[SOGGA] KAg3F6 (Cmmm, no. 65): DOS near EF (about ±0.2 eV) = 0.430 states/eV per atom
[OFR2] Y4PdAu2Zn (R-3m, no. 166), +2% uniaxial strain along [11-20]: DOS near EF (about ±0.2 eV) = 0.581 states/eV per atom
[LDA] NbRu2RhAl2 (P4mm, no. 99): DOS near EF (about ±0.2 eV) = 0.501 states/eV per atom
[r2SCAN] Ga3AlNSb3 (R3m): DOS near EF (about ±0.2 eV) = 0.135 states/eV per atom
[PBEsol] Ta3W3Ti2 (Immm): DOS near EF (about ±0.2 eV) = 1.081 states/eV per atom
[PBEsol] Cu3Pb (I4/mmm): DOS near EF (about ±0.2 eV) = 0.286 states/eV per atom, ⟨vF⟩ = 8.874 10⁵ m/s, relative total energy (Pmmn phase taken as zero) = 84.43 meV per atom
[LDA] Zr5Zn (P4/mmm): DOS near EF (about ±0.2 eV) = 1.178 states/eV per atom
[optB88-vdW] CoAg (P3m1, no. 156), on the lattice of CoCu: DOS near EF (about ±0.2 eV) = 0.628 states/eV per atom, ⟨vF⟩ = 4.201 10⁵ m/s, spin polarization near the Fermi level = -52.41 %, maximum atom-resolved spin moment = 1.450 Bohr magnetons
[PBEsol] Sn3SiO (Cmcm, no. 63): DOS near EF (about ±0.2 eV) = 0.352 states/eV per atom
[r2SCAN] IrAl8 (I4/mmm), -0.75% biaxial strain in the (110) plane: DOS near EF (about ±0.2 eV) = 0.416 states/eV per atom, E_strain = 1.111 meV per atom, ⟨σ∥⟩ (tension positive) = -1.742 GPa
[HSE06] In4BiS3 (I4/mmm, no. 139), at 3 GPa: DOS near EF (about ±0.2 eV) = 0.299 states/eV per atom
[PBEsol] O'3-NaNiO2, +1.5% biaxial strain in the (001) plane: DOS near EF (about ±0.2 eV) = 0.242 states/eV per atom, ⟨vF⟩ = 1.347 10⁵ m/s, spin polarization near the Fermi level = 83.43 %, maximum atom-resolved spin moment = 0.701 Bohr magnetons, E_strain = 3.598 meV per atom, ⟨σ∥⟩ (tension positive) = 4.134 GPa; vs experiment: unstrained NaNiO2 (monoclinic Jahn-Teller distorted layered structure, C2/m): ordered moment 1 μB (powder, for Ni, neutron diffraction)